[PBE+D3] GaSbSeTe2 (Imm2, No. 44): calculated E_gap = 0.00 eV
[DFT (PBEsol)] Ni2Pd2GeSi3 (Pm, No. 6), +3% biaxial strain in the (001) plane, other dimensions held: calculated E_gap = 0.00 eV
[DFT (LDA)] TaN (Fm-3m, No. 225), on the lattice of ZrN: calculated E_gap = 0.00 eV; vs experiment: unstrained TaN (NaCl type, Fm-3m): band gap = 0 eV (a metal, no gap)
[PBE0] Al2PAs (P3m1, No. 156): calculated E_gap = 3.10 eV
[DFT (PBEsol)] Ge4Sn (I-4m2, No. 119): calculated E_gap = 0.00 eV
[DFT (PBE)] SnNbSe4 (P-3m1, No. 164): calculated E_gap = 0.00 eV
[GW (G0W0@PBE)] InAl3Sb4 (P-43m, No. 215): calculated E_gap = 1.24 eV
[GW (G0W0@PBE)] Al2CS (P3m1): calculated E_gap = 2.42 eV
[TPSS] Mn2SSe (P3m1, No. 156), +1.6% biaxial strain in the (10-10) plane (remark: not the ground state): calculated E_gap = 0.00 eV
[WC] FeScLa2O6 (Pm, No. 6): calculated E_gap = 0.00 eV
[revTPSS] Cs2PbSnBr6 (Fm-3m), -0.8% uniaxial strain along [001]: calculated E_gap = 1.09 eV
[DFT (PBE)] ScInN2 (Cm), -3.6% uniaxial strain along [100], other dimensions held: calculated E_gap = 0.87 eV
[DFT (LDA)] Y2TaNbO8 (C2), -1.5% biaxial strain in the (100) plane: calculated E_gap = 3.58 eV
[DFT (PBEsol)] GeSi2 (Imma, No. 74), at 6 GPa: calculated E_gap = 0.28 eV
[HSE06@PBE] wurtzite GaP (P63mc), +2% biaxial strain in the (0001) plane: calculated E_gap = 1.67 eV; vs experiment: GaP (P63mc): band gap = 2.19 eV (nanostructure, film, 10 K, photoluminescence excitation)
[r2SCAN+D3(BJ)] Al2Ga6TeSe7 (P3m1, No. 156), at 8 GPa: calculated E_gap = 0.21 eV